- MgZn (space group Pm-3m, no. 221): PBE formation energy -0.07 eV per atom; vs experiment: MgZn (phase not stated): formation enthalpy = -4 kcal/mol, or -0.0867 eV/atom (298 K)
- CdZn3Se2Te2 (space group Pm, no. 6): PET-OMAD-S (machine-learned potential) lowest optical phonon at the zone centre (negative if imaginary) 37.57 cm⁻¹
- chalcopyrite ZnGeP2 (space group I-42d), -3% biaxial strain in the (001) plane, other dimensions held: PET-MAD-S 1.6 (machine-learned potential) energy relative to the unstrained cell 20.14 meV/atom, mean in-plane stress, positive in tension -5.763 GPa
- MgGaSe2I (space group P2/m, no. 10): r2SCAN electron effective mass 0.17 electron masses
- AlB3N3P (space group Cm, no. 8): GFN1-xTB (tight binding) (remark: without LO-TO splitting) highest zone-center phonon 1326 cm⁻¹
- ZnGaAlO4 (space group Imma, no. 74): r2SCAN formation energy -2.45 eV per atom
- NbWCP (space group Pmma, no. 51): PET-MAD-S 1.6 (machine-learned potential) shear modulus (Hill average) 80.19 GPa, Young's modulus (Hill average) 214.6 GPa, Poisson's ratio (Hill average) 0.338, longitudinal speed of sound in a polycrystal 5.724 km/s, transverse speed of sound in a polycrystal 2.832 km/s, elastic Debye temperature 399.7 K
- HfZrGe2O8 (space group I-4, no. 82), at 10 GPa: PBE0@PBE computed smallest direct gap 6.942 eV
- YIn2N3 (space group C2/c, no. 15), -3% biaxial strain in the (001) plane: r2SCAN longest distance from Y to its first shell of neighbours 2.391 Å, strain normal to the (001) plane 1.623 %
- Mg2SnGeO6 (space group R3, no. 146), +2% uniaxial strain along [11-20]: rigid-ion Morse (force field) energy relative to the unstrained cell 3.411 meV/atom, uniaxial stress, positive in tension 5.085 GPa
- tungsten(IV) sulfide (space group Pa-3, no. 205), at 3 GPa: r²SCAN+rVV10 (remark: doubtful: it includes the strain energy of another functional's geometry) enthalpy relative to the R3m structure 679.8 meV/atom
- YInGa2O6 (space group P-3m1, no. 164), on the lattice of ScInGa2O6: PBEsol mean distance to the nearest neighbour 1.968 Å, mean distance from the Y site to its 6 nearest neighbours 2.196 Å
- Au4Ge3 (space group R-3m): PBE+D3(BJ) formation energy 0.10 eV per atom
- W5Mo (space group Cmmm, no. 65): PET-OMat-S (machine-learned potential) formation energy 0.00 eV per atom
- AuBiSn2O6 (space group Pmm2): PBEsol volume 14.4 Å³ per atom
- anatase (titanium(IV) oxide), +1.5% biaxial strain in the (100) plane: r2SCAN volume 11.6 Å³ per atom; vs experiment: unstrained TiO2 (I41/amd): volume = 11.37 Å³/atom (298 K, diffraction)
- SrMnCoAs2 (space group I-4m2, no. 119), +0.8% biaxial strain in the (001) plane: RPBE computed band gap 0.00 eV
- KCdSb (space group P4/nmm), -3% biaxial strain in the (001) plane: PBEsol computed band gap 0.00 eV
- FeMn2Ni (space group P4/mmm, no. 123): SevenNet-l3i5 (machine-learned potential) (remark: not the ground state; doubtful: it relaxed to a cell whose proportions differ from the given one's by over 8%) bulk modulus 423 GPa
- EuCdZnP2 (space group P3m1, no. 156), +1.5% biaxial strain in the (11-20) plane: PW91 (remark: doubtful) density of states within about 0.2 eV of the Fermi level 0.266 states/eV per atom, spin polarisation near the Fermi level 87.27 %
- GeBi2SeTe3 (space group Imm2, no. 44): PET-OMAD-S (machine-learned potential) formation energy -0.09 eV per atom
- Hf2Mo2CN3 (space group P-6m2): PET-MAD-S 1.6 (machine-learned potential) elastic constant C44 195.5 GPa
- LiNiHf2F11 (space group C2/m): r2SCAN computed gap between filled and empty bands at the mesh's k-points, which can be wider than the band gap (0 if under 0.1 eV) 3.46 eV
- LuCr4Cd8 (space group I4/mmm): PBE lattice constant a 10.02 Å, lattice constant c 5.308 Å